DFT-r2SCAN run on CdAl4As4S in R3m finished: directionally averaged hole effective mass (harmonic mean) = 0.327 m0
MACE-MPA-0 (machine-learned potential) run on SnPbGe2 in P-4m2 finished: lowest q = 0 optical phonon frequency ν_opt (minus sign if imaginary) = 37.73 cm-1
DFT-PBE run on HgZnGaAs2 in P2/m finished: density of states N(E) averaged over approximately E_F ± 0.2 eV = 0.360 states/eV per atom
DFT-PBEsol run on TiRuNi2Si8 in Cmmm, under 12 GPa pressure finished: density of states N(E) averaged over approximately E_F ± 0.4 eV = 0.290 states/eV per atom
GW (G0W0@PBE) run on NaCl-type BaS finished: calculated lowest direct bandgap = 3.662 eV [expt.: smallest direct gap 3.94 eV (NaCl structure, 2 K, at X)]
DFT-PBE run on chalcopyrite CuBS2, +1% biaxial strain parallel to (001) finished: calculated lowest direct bandgap = 1.593 eV [expt.: CuBS2 (I-42d): optical gap 3.61 eV (at an unstated temperature, by diffuse reflectance, on a powder)]
PET-OMat-S (machine-learned potential) run on InGaP2 in P3m1, +1.6% biaxial strain in the (0001) plane finished: mean atomic volume = 24.3 Å³/atom
DFT (LDA) run on Ga4TeSeS2, sheet, +4% biaxial strain in its plane (remark: doubtful) finished: directionally averaged hole effective mass (harmonic mean) = 1.466 m0
HSE06@PBE run on Tl2InI3 in Cmmm, at 1.5 GPa finished: calculated bandgap = 1.04 eV
PET-OMAD-S+D3(BJ) (machine-learned potential) run on Si2GeN4 in P21/m (remark: without LO-TO splitting) finished: maximum zone-center phonon frequency (no LO-TO splitting) = 1015 cm-1
DFT-PBEsol run on Nd2O3 in P-3m1 (remark: doubtful: the gap is so narrow that the bands may be crossed or inverted) finished: calculated bandgap = 0.10 eV [expt.: band gap 4.4 eV (optical measurement)]
DFT-PBE run on PtNiCu2 in C2/m, at 1.5 GPa finished: longest Ni–neighbour distance in the first coordination sphere = 2.668 angstrom, volume strain ε_V = -0.799 %